DFT results

rhombohedral RhCdF$_6$ (R$\bar{3}$) / r2SCAN meta-GGA / unit cell dimension a 5.125 Å / lattice parameter c 14.45 Å / crystallographic density D$_x$ 4.993 g/cm3 / mean nearest-neighbor separation 1.956 Å
tetragonal Ba$_2$NaSbO (P4/mmm) / MACE-MPA-0 (machine-learned potential) / elastic stiffness c44 28.49 GPa / polycrystalline Poisson's ratio ν (Hill average) 0.236 / longitudinal wave velocity of the polycrystalline aggregate 3.906 km/s / v$_t$ (polycrystal) 2.296 km/s / θ$_D$ from the mean sound velocity 245.7 K
tetragonal ZnHgSe$_2$ (I$\bar{4}$2d) / HSE06 hybrid DFT / ΔE$_f$ -0.6 eV/atom
Ba2IrCu (R3m), +1.5% biaxial strain in the (0001) plane, other dimensions held / HSE06 hybrid DFT / density of electronic states g(E) within roughly 0.2 eV on either side of the Fermi level 0.349 states/eV per atom / ΔE vs. the undeformed cell 4.535 meV/atom / average in-plane stress (σ$_{xx}$ + σ$_{yy}$)/2 (tensile > 0) 1.311 GPa
cubic Pd$_3$NiSi$_8$ (Pm$\bar{3}$m) / SevenNet-0 (machine-learned potential) (remark: without LO-TO splitting) / top zone-centre optical mode 340 cm-1
tetragonal InB$_2$AlN$_4$ (I$\bar{4}$) / r2SCAN meta-GGA / V/N 9 Å3/atom
Na4GaI3Cl2 (Cm) / DFT (PBEsol) / ΔE$_f$ -1.3 eV/atom
1:2 ordered perovskite Ta$_2$CaBa$_3$O$_9$ / HSE06 hybrid DFT / calculated lowest direct bandgap 5.054 eV
tetragonal CrRb$_2$F$_5$ (P4/mmm), (001)-plane biaxial strain: +4.5%, cell clamped out of plane / PBEsol+DMFT / long-time d-shell moment in the paramagnet (maximum over sites) 2.925 μ_B / largest instantaneous d-shell moment m$_{inst}$ 3.008 μ_B
Sc3Pd2Ni (P4/mmm), -2% uniaxial strain along [110] / r2SCAN meta-GGA / density of electronic states g(E) within roughly 0.2 eV on either side of the Fermi level 0.582 states/eV per atom / uniaxial stress (tension positive) -2.342 GPa
trigonal Ga$_2$NbTi$_3$N$_2$ (P3m1) / DFT (PBEsol) / V/N 13 Å3/atom
cubic Rb$_2$GeF$_6$ (Fm$\bar{3}$m) / DFT (PBEsol) / V/N 17 Å3/atom [experiment: Rb2GeF6 (P63mc): volume = 16.35 Å³/atom (diffraction)]
monoclinic Bi$_2$Sc$_6$SbS$_3$ (C2/m), under uniaxial strain of -0.8% in the [010] direction / HSE06 hybrid DFT / V/N 21 Å3/atom
orthorhombic Co$_2$Ca$_2$BSi (Immm) / HISS / min. optical phonon freq. at Γ (imag. as negative) 96.49 cm-1
rhombohedral TiMgN$_2$ (R$\bar{3}$m) / MS1 / ΔE$_f$ -1.4 eV/atom
tetragonal ReAuO$_4$ (I$\bar{4}$) / MACE-MPA-0 (machine-learned potential) (remark: doubtful: it relaxed to a cell whose proportions differ from the given one's by over 8%) / min. optical phonon freq. at Γ (imag. as negative) -84.20 cm-1